PBEsol+SOC predicts that tetragonal CeRu2As2 in I4/mmm, tetragonal (under biaxial strain of +1% in the (001) plane) has a net spin moment of 0.09 μ_B/atom. Measurements on unstrained CeRu2As2 (I4/mmm) find a saturation moment per atom of 0.234 μB (powder, in a saturating field, along c, 2 K, high-field magnetisation along the easy axis).

HSE06+D3 predicts that monoclinic C12Cl8N4S2 in C2/m, monoclinic (under 3 GPa) has a lattice parameter along the a axis of 9.665 Å, a b lattice parameter of 6.268 Å, a c of 12.80 Å, a D_calc of 2.347 g/cc, an average nearest-neighbour interatomic distance of 1.481 Å and a shortest N–neighbor distance in the first coordination shell of 1.297 Å.

r2SCAN0 predicts that B-Ta2O5 in C2/c has a computed band gap of 5.74 eV. Measurements on Ta2O5 (phase not stated) find a band gap of 4.0 eV (approximate).

PET-OMat-S (machine-learned potential) predicts that tetragonal InAsS4 in I-4, tetragonal has an enthalpy of formation of -0.21 eV atom⁻¹.

PET-OMat-S (machine-learned potential) gives trigonal Ir3NiGa2 in P-3m1, trigonal an enthalpy of formation of -0.25 eV atom⁻¹.

PBEsol predicts that PbTiAs2O8 in C2/m (+3% biaxial strain in the (010) plane) has an atomic volume of 14.6 Å³/atom.

HSE06 predicts that orthorhombic Co5Si6 in Immm, orthorhombic has a computed band gap of 0.00 eV.

HSE06 predicts that hexagonal Nb6CuAsP in P-6, hexagonal (under biaxial strain of +1.2% in the (0001) plane) has a near-Fermi-level density of states (DOS, window half-width ≈ 0.2 eV) of 0.633 states/eV per atom, a strain energy E_s of 2.854 meV/atom and a ⟨σ_∥⟩ (tension positive) of 2.929 GPa.

PET-OMat-S (machine-learned potential) predicts that triclinic BeAg2SiTe3S in P1, triclinic has an atomic volume of 26.1 Å³/atom.

rVV10 gives tetragonal USiS in P4/nmm, tetragonal a near-Fermi-level density of states (DOS, window half-width ≈ 0.2 eV) of 1.580 states/eV per atom, a spin polarization near the Fermi level of 75.76 % and a maximum local spin moment of 1.955 μB.

HSE06 gives hexagonal BaAl2In2O7 in P63/m, hexagonal (under 4.5 GPa) a bulk modulus of 159 GPa.

BLYP gives trigonal BaScCoO6 in P312, trigonal a net spin moment of 0.44 μ_B/atom.

LDA gives orthorhombic MoRuCo in Amm2, orthorhombic (under biaxial strain of +1% in the (001) plane) a near-Fermi-level density of states (DOS, window half-width ≈ 0.2 eV) of 1.055 states/eV per atom.

SCAN+rVV10 predicts that monoclinic AgHgF5 in C2/m, monoclinic (lattice parameters set to CuHgF5 values) has a near-Fermi-level density of states (DOS, window half-width ≈ 0.2 eV) of 0.502 states/eV per atom.

r2SCAN+D3(BJ) gives orthorhombic W3SeS in Cmcm, orthorhombic a D_calc of 12.76 g/cc, an average nearest-neighbour interatomic distance of 2.537 Å, a lattice parameter along the a axis of 4.192 Å, a b lattice parameter of 19.60 Å, a c of 4.197 Å and a mean first-shell distance at the W site of 2.768 Å.

r2SCAN+rVV10 gives trigonal Hf2Sn3S4Se6 in P3m1, trigonal (under biaxial strain of -1.5% in the (0001) plane) a hole effective mass (harmonic mean over directions) of 0.282 mₑ.

SCAN predicts that SrMg3PbN4 in P-1 (P1 order with 27% unlike pairs) (remark: doubtful: it includes the strain energy of another functional's geometry) has an energy difference ΔE with respect to the Cm arrangement having 46% dissimilar-atom pairs of -10.15 meV/atom.

PBEsol gives rhombohedral In6GaSb7 in R3, rhombohedral (remark: without LO-TO splitting) a maximum zone-center phonon frequency (no LO-TO splitting) of 198 1/cm.

HSE12s predicts that monoclinic C10H8Br2Fe in P21, monoclinic (under 1 GPa) has a computed band gap of 5.45 eV.

r²SCAN gives monoclinic Nb3VAu2 in C2/m, monoclinic an atomic volume of 16.9 Å³/atom.

r²SCAN gives GeSiC2 in P3m1 an atomic volume of 11.5 Å³/atom.

r2SCAN+D3(BJ)-ATM predicts that triclinic C10H6Cl2AgI4N2 in P-1, triclinic (lattice parameters set to C10H6Cl2CuI4N2 values) (remark: doubtful: the cells may be in different spin or electronic states, so their differences needn't come from the stated change) has a computed band gap of 0.00 eV.

LDA predicts that LiTaO2 in R3m has a bulk modulus of 178 GPa.

PET-OMat-S (machine-learned potential) predicts that tetragonal Nb4Ge3 in I4/mmm, tetragonal has an atomic volume of 17.3 Å³/atom.

HSE06 predicts that Pb2ZrO6 in P-3m1 (on the lattice of Ce2ZrO6) has a computed band gap of 0.80 eV.

PBEsol gives cubic CrAg3S4 in P-43m, cubic an atomic volume of 25.4 Å³/atom.

r²SCAN gives tetragonal LaScOSe2 in P4/nmm, tetragonal (lattice parameters set to LaInOSe2 values) an average nearest-neighbour interatomic distance of 2.491 Å and an average distance from the Sc site to its 6 nearest neighbors of 2.825 Å.

PBEsol predicts that cubic Cs3SO4F in P-43m, cubic has an enthalpy of formation of -2.12 eV atom⁻¹.

HSE06 gives tetragonal ordered In0.75Al0.25Sb in P4/mmm, tetragonal (remark: doubtful: it includes the strain energy of another functional's geometry) an enthalpy of formation of 0.01 eV atom⁻¹.

HSE06 predicts that Cs2TlCrF6 in Fm-3m has a polycrystalline Poisson's ratio ν (Hill average) of 0.333, a polycrystalline longitudinal sound velocity of 3.163 km/s, a transverse sound velocity v_t of the polycrystalline aggregate of 1.584 km/s and a Debye temperature from elastic constants of 195.3 K.

r²SCAN gives Sc4AgGa2In in R-3m an atomic volume of 20.1 Å³/atom.

PBEsol gives cubic TiMn2Ga in Fm-3m, cubic (remark: doubtful) a net spin moment of 0.73 μ_B/atom.